First-principles data

r2SCAN predicts that BaSrCa4O6 in C2/m (remark: doubtful: it includes the strain energy of another functional's geometry) has an enthalpy of formation of -3.07 eV atom⁻¹.
PBEsol predicts that In5P2Sb3 in Immm has a cell volume per atom of 24.5 Å³ per atom.
optB88-vdW gives V2RhPt in P4/mmm an electronic DOS in a window of about ±0.2 eV centered on the Fermi energy of 0.986 states/eV per atom and a mean Fermi speed of 3.791 10⁵ m/s.
PET-OMAD-S (machine-learned potential) gives TiCu5 in F-43m (under uniaxial strain of +1.5% in the [110] direction) a cell volume per atom of 12.4 Å³ per atom.
HSE06 gives LaNa3Se3 in R-3 a strong-absorption edge at α = 10 × 10⁴ cm⁻¹ of 3.821 eV, a reflectance R at λ = 589 nm of 14.80 %, a refractive index n (λ = 589 nm) of 2.251, an Im(ñ) at 589 nm of 0.000, a refractive index n (λ = 193 nm) of 2.034 and an Im(ñ) at 193 nm of 1.452.
LDA gives KSrSb in P63/mmc a bulk modulus B_0 of 31 GPa.
PBEsol predicts that SrSnZr2O6 in R3 (under an applied pressure of 16 GPa) has a theoretical band gap of 2.45 eV.
LDA predicts that Co4Au in I4/m (FM state) has an electronic DOS in a window of about ±0.4 eV centered on the Fermi energy of 1.056 states/eV per atom, a spin polarization near the Fermi level of -62.10 % and a highest spin moment of any atom of 1.597 Bohr magnetons.
PBEsol predicts that Pt3Se in Cmcm has an electronic DOS in a window of about ±0.2 eV centered on the Fermi energy of 0.719 states/eV per atom.
rVV10 gives Sc2SeTe2 in R-3m a volumetric mass density of 5.022 g/cm³, an average nearest-neighbor distance of 2.857 Å, a lattice parameter along the a axis of 4.033 Å, a c-axis length of 29.86 Å and a mean distance between the scandium site and the 6 closest atoms of 2.870 Å.
PBEsol predicts that Pb2Zn3S5 in R3m (under an applied pressure of 3 GPa) has a cell volume per atom of 22.8 Å³ per atom.
HSE06 predicts that Cs3RhCl6 in R-3 has an enthalpy of formation of -1.63 eV atom⁻¹.
r²SCAN+D3(BJ) predicts that Zr2NbWS8 in Imm2 has an enthalpy of formation of -1.34 eV atom⁻¹.
MS1 predicts that Cs2Te5 in C2/m has a theoretical direct gap E_g,dir of 0.923 eV.
rigid-ion Morse (force field) gives rock-salt ZnO in Fm-3m (under uniaxial strain of -0.75% in the [001] direction) an E_strained − E_unstrained of 0.428 meV/atom and a uniaxial tensile stress (negative in compression) of -2.057 GPa.
PET-OMat-S (machine-learned potential) predicts that ordered Sn0.125Ge0.125Si0.75 in P1 has an energy relative to the I-4 ordering of -1.139 meV/atom.
LDA predicts that CSe2 in Cmce has a direction-averaged hole mass m_h (harmonic mean) of 0.456 m_0.
HSE06 predicts that MgCu2Cl6 in C2/m has a theoretical band gap of 2.12 eV.
r2SCAN gives Ni3AgSn3 in Cm (remark: doubtful: it includes the strain energy of another functional's geometry) an enthalpy of formation of -0.05 eV atom⁻¹.
SG4 predicts that Ag3Te6BrCl2 in P1 (under an applied pressure of 6 GPa) has a theoretical band gap of 0.00 eV.
PBEsol gives ZrTi2V6 in C2/m (under an applied pressure of 15 GPa) a longest center-to-vertex distance in the Ti coordination polyhedron of 2.978 Å and a relative change in volume ΔV/V_0 of -8.297 %.
GFN1-xTB (tight binding) predicts that Ti7C2N5 in C2/m has a cell volume per atom of 9.4 Å³ per atom.
HISS gives alpha-NiMoO4 a net magnetization of 0.33 Bohr magnetons per atom.
MACE-MPA-0 (machine-learned potential) predicts that Cu4MnTe3Se in Cm has a cell volume per atom of 23.0 Å³ per atom.
r2SCAN gives Au5Zn in P-62m an enthalpy of formation of -0.07 eV atom⁻¹.
r2SCAN predicts that PbZn3Te4 in R3m has a theoretical band gap of 0.86 eV.
MACE-MPA-0 (machine-learned potential) predicts that Pb3Ge5 in R3m (remark: without LO-TO splitting) has a highest phonon wavenumber at q = 0 (without LO–TO splitting) of 263 1/cm.
PBEsol predicts that Mg2AlVO6 in R3 has an ε(0) of 17.2.
HSE06 predicts that TaW3S8 in P-6m2 has a theoretical band gap of 0.00 eV.
r²SCAN+D4 gives Fr2AsOF5 in I4mm (under uniaxial strain of -0.8% in the [110] direction) a theoretical direct gap E_g,dir of 4.091 eV.
LAK predicts that ordered Mg0.5Hg0.5Se0.5Te0.5 in Pmm2 has an enthalpy of formation of -0.60 eV atom⁻¹.
Experimentally, unstrained Pd2Si (P-62m) has a volume of 13.94 Å³/atom (diffraction). r2SCAN predicts that Pd2Si in P-62m (-2% (10-10) biaxial strain) has a cell volume per atom of 13.9 Å³ per atom.